Benchmark for Th2N2S (P-3m1)

Lattice constant a. Calculations give 4.017 Å with DFT (r2SCAN) and 4.002 Å with hybrid DFT (HSE06). In the lab it is 4.008 Å (X-ray diffraction).

Lattice constant c. Calculations give 6.922 Å with hybrid DFT (HSE06) and 6.953 Å with DFT (r2SCAN). Measurements give 6.92 Å (X-ray diffraction) and 6.912 Å (hexagonal La2O3 type).

Density. Calculations give 8.96 g/cm³ with DFT (r2SCAN), 8.98 g/cm³ with r²SCANh, 9.04 g/cm³ with r²SCAN+rVV10, 8.96 g/cm³ with DFT-PBE and 9.07 g/cm³ with hybrid DFT (HSE06). Experiment gives 9.04 g/cm³ (Ce2O2S type, X-ray density, X-ray diffraction).